CsGdHgSe3 (Cmcm): calculated and measured properties

Density. In the lab it is 6.405 g/cm³ (orthorhombic, 153 K, calculated from X-ray cell). Calculations give 6.45 g/cm³ with r2SCAN+rVV10.

Volume. Experiment gives 31.44 Å³/atom (153 K, diffraction) and 30.58 Å³/atom (153 K, diffraction). Calculations give 31.36 Å³/atom with r2SCAN+D3, 31.22 Å³/atom with r2SCAN+rVV10, 29.88 Å³/atom with HSE06+D3, 34.16 Å³/atom with BEEF-vdW, 35.12 Å³/atom with revPBE, 33.28 Å³/atom with PBE, 30.8 Å³/atom with vdW-DF-cx, 32.37 Å³/atom with r²SCAN, 29.24 Å³/atom with LDA, 32.67 Å³/atom with PBE0, 34.92 Å³/atom with B3LYP, 32.75 Å³/atom with HSE06, 31.39 Å³/atom with rev-vdW-DF2 and 30.81 Å³/atom with PBEsol.

Band gap. Measurements give 2.54 eV (orthorhombic, single crystal, (010) face) and 2.53 eV (orthorhombic, single crystal, (001) face). Calculations give 6.88 eV with LC-ωPBE, on the r2SCAN+rVV10 structure, 1.77 eV with r2SCAN, corrected for spin-orbit coupling, 1.32 eV with LDA, 2.43 eV with r2SCANh, 1.27 eV with rev-vdW-DF2, 2.35 eV with HSE06, on the r2SCAN+rVV10 structure, 1.35 eV with PBEsol, 2.42 eV with HSE06+D3, 1.26 eV with PBE, 2.26 eV with HSE06, corrected for spin-orbit coupling, 1.85 eV with r2SCAN+rVV10, 2.35 eV with HSE06, 1.37 eV with PBE+D3 and 1.85 eV with r²SCAN.